Computed values

| crystal | symmetry | system | experiment | functional | remark | result |
|---|---|---|---|---|---|---|
| Hf4CN3 | R-3m | - | - | r2SCAN, with independent particles | - | film extinction coefficient at 365 nm 0.78; film n at 365 nm 1.62 |
| SrCaCrP$_2$O$_8$ | No. 2 | - | - | Boltzmann equation in r2SCAN+U | - | wave-like tunneling fraction of the lattice thermal conductivity at 300 K from the Boltzmann transport equation with r2SCAN+U 18.00 %; mean relative phonon linewidth at 300 K (BTE, r2SCAN+U) 2.30 % |
| ordered InAs$_{0.25}$P$_{0.75}$ | No. 121 | - | - | G0W0 with spin-orbit coupling | - | calculated band-gap energy 1.05 eV |
| Gd2CCl | P63/mmc | - | - | r2SCAN, Reuss's bound at 300 K | - | Reuss bulk modulus K$_R$ at 300 K (r2SCAN) 69.3 GPa |
| WZrLi$_2$O$_6$ (01$\bar{1}$2) | No. 146 | - | - | PBEsol | may be polar | surface energy γ 1.28 J m⁻² |
| CaGa2Si2O8 | P-1 | gap: HSE06, wavelength: 589, thickness: 500 | - | an independent-particle absorption spectrum (r2SCAN+rVV10, shifted to HSE06's gap) | - | calculated offset of the absorption edge above E$_g$ 0.57 eV; RI at 589 nm 1.64; birefringence value (Δn) at λ = 589 nm 0.026 |
| Pd$_4$Ba$_3$Sb$_4$ | No. 12 | - | - | r²SCAN | - | atomic volume 27.6 Å3/atom |
| Hf4CN | Imma | (110) surface | - | r²SCAN | - | surface energy γ 1.84 J m⁻² |
| Ga$_3$LaSr | No. 63 | - | - | r²SCAN | - | shear modulus μ 28 GPa; elastic modulus (E) 72 GPa |
| Ga$_4$ZnAs$_4$S | No. 160 | - | - | Boltzmann equation in the hybrid HSE06 | - | relative coherence contribution to the lattice thermal conductivity at 300 K (BTE, HSE06) 0.90 %; HSE06 Boltzmann-transport lattice thermal conductivity anisotropy (highest/lowest direction) at 300 K 1.32; phonon thermal conductivity κ$_{ph}$ in the direction where it is lowest, from the Boltzmann equation with HSE06 at 300 K 16.81 W/m·K; mean ratio of phonon linewidth to phonon frequency at 300 K from the Boltzmann equation with HSE06 force constants 1.06 %; orientationally averaged κ$_{ph}$ at T = 300 K from the BTE with HSE06 force constants 20.34 W/m·K; average lattice thermal conductivity at 300 K for a grain size of 20 nm (HSE06) 3.98 W/m·K |
| PtSrGe | No. 198 | - | - | r2SCAN, for the best-conducting or the mean polarisation | above a zero of ε1 at 0.49 eV that is too damped to count | first plasmon energy E$_p$ (best-conducting or mean polarisation) 12.11 eV |
| kesterite SnZnCu$_2$Se$_4$ | - | - | SnZnCu2Se4 (I-42m): volume = 22.93 Å³/atom (diffraction) | r²SCAN | - | atomic volume 23.1 Å3/atom |